Crystal; Space group; System; Theory; Remark; Result; lab value
TaNb3O8; Cmmm; -; PBE; -; calculated band gap 0.00 eV; -
Ta₃CN₂; Amm2; -; PBEsol; -; near-Fermi-level density of states (DOS, window half-width ≈ 0.2 eV) 0.220 states/eV per atom; -
Ruddlesden-Popper Sr₂MnO₄; -; (001) surface plane, 18.8 Å thick; r2SCAN; "not the ground state; doubtful: it includes the strain energy of another functional's geometry"; surface energy σ 0.67 J m-2; -
IrRhZnGe; F4̄3m; (110) surface plane, 6.5 Å thick; PBE; -; surface energy σ 1.16 J m-2; -
D022 TiAl₃; I4/mmm; (100) surface plane, 3.8 Å thick; EAM (force field); -; surface energy σ 1.10 J m-2; -
In₄As₂NSb; Pm; -; LDA; -; formation energy -0.08 eV per atom; -
MnReS₄; P1̄; sheet, 1 layer thick; LDA; -; CBM depth below vacuum 4.85 eV; -
bixbyite In2O3; Ia-3; -; PBEsol+D3(BJ); -; "calculated maximum bandgap in the neighbourhood of the Fermi energy 1.044 eV; calculated energy separation between the highest filled and lowest empty states 1.044 eV"; optical gap = 3.7 eV (roughly, the onset of strong absorption, above a weak onset, at an unstated temperature)
Sn₂TeSSe₂; P2/m; sheet, 1 layer thick; HSE06; -; calculated band gap 0.00 eV; -
HfTiSi₂; Pmc2₁; (010) surface plane, 10.2 Å thick; RPBE; -; vacuum work function 3.54 eV; -
1T-HfS₂; P3̄m1; sheet, 3-layer slab; LDA; -; calculated minimum vertical band gap 1.762 eV; -
AgCu; C2/m; (001) surface plane, 17.2 Å thick; r2SCAN; -; "mean NN distance 2.578 Å; slab thickness d between the centres of the outermost atoms 15.70 Å; smallest interatomic separation 2.474 Å"; -
K₂Mg₂SbAs; Imma; -; SevenNet-l3i5 (machine-learned potential); -; cell volume per atom 30.5 Å^3/atom; -
rutile (TiO₂); -; N_O center, (001)-oriented, in-plane biaxial strain of -1.2%, 1 of 16 sites doped; PBEsol; -; ΔE_sub 5.02 eV; -
Ga₅AlN₆; P31m; (101̄0) surface plane, 9.5 Å thick; r2SCAN; -; surface energy σ 1.98 J m-2; -
rhombohedral MoS₂; -; sheet, 2-layer slab; PBE+D3(BJ); -; cleavage energy 0.55 J m-2; -